Simulation summary

As measured, AgAlO2 (Pna21) has an optical gap of 2.8 eV (give or take 0.1, at an unstated temperature, by diffuse reflectance, on a powder). At the hybrid DFT (HSE06) level, AgAlO2 (P63/mmc) (+0.75% biaxial strain in the (11-20) plane) shows a calculated band gap of 2.79 eV.
According to hybrid DFT (HSE06), cubic Sr2LuPO6 (Fm-3m) (C2/m before relaxation) has a calculated band gap of 6.67 eV.
According to DFT (PBEsol), Be2SnGeBi2As2 (C2) has a lowest optical phonon at the zone centre (negative if imaginary) of 51.59 cm⁻¹.
According to DFT (PBEsol), rhombohedral CuCNTe (R3m) has a long-wavelength refractive index (mean over directions) of 2.338.
At the DFT (PBEsol) level, orthorhombic MgZnS2 (Pmc2_1) shows a lowest optical phonon at the zone centre (negative if imaginary) of 63.40 cm⁻¹, a mean lattice thermal conductivity at 300 K of 12.85 W/(m K) and a mean lattice thermal conductivity at 300 K with a single isotope of each element of 13.32 W/(m K).
At the hybrid DFT (HSE06) level, orthorhombic BaLaAgS3 (Cmcm) (uniaxial [001] strain of +3%) shows a volume of 26.8 Å³/atom.
At the HSE12 level, monoclinic GaAlS2Se (Cm) shows a calculated band gap of 3.33 eV.
According to r2SCAN+D4, LaLuCu2O2Se2 (P4mm) (-0.8% uniaxial strain along [100]) has a volume of 16.7 Å³/atom.
At the SevenNet-l3i5 (machine-learned potential) level, cubic tetracobalt nitride (Pm-3m) (+1.6% equibiaxial strain in (001)) shows a volume of 10.5 Å³/atom.
According to DFT (PBEsol), monoclinic Cu2GaAlO2Se2 (C2) has a formation energy of -0.93 eV/atom.
At the DFT (PBEsol) level, tetragonal K2PdH2 (I4/mmm) shows a hole mass (harmonic mean over directions) of 1.094 m_e, a shear modulus (Hill average) of 11.03 GPa, a Young's modulus (Hill average) of 27.93 GPa, an elastic constant C11 of 34.40 GPa and an elastic constant C12 of 16.14 GPa.
According to DFT (PBEsol), chalcopyrite CuBSe2 (uniaxial [110] strain of -3%) (remark: without LO-TO splitting) has a highest zone-center phonon frequency of 598 cm-1.
According to MACE-MPA-0 (machine-learned potential), tetragonal Ni5InTe (P4/mmm) has a formation energy of -0.05 eV/atom.
According to optB88-vdW, rhombohedral HgPbCl6 (R-3) has a calculated smallest direct gap of 0.513 eV.
Experimentally, MnGeN2 (Pna21) has a band gap of 2.5 eV (powder, diffuse reflectance). According to DFT-LDA, hexagonal manganese germanium nitride (P6_3/mmc) has a calculated band gap of 0.00 eV.
According to DFT (r2SCAN), hexagonal molybdenum monophosphide (P6_3/mmc) has a lowest optical phonon at the zone centre (negative if imaginary) of 119.3 cm⁻¹.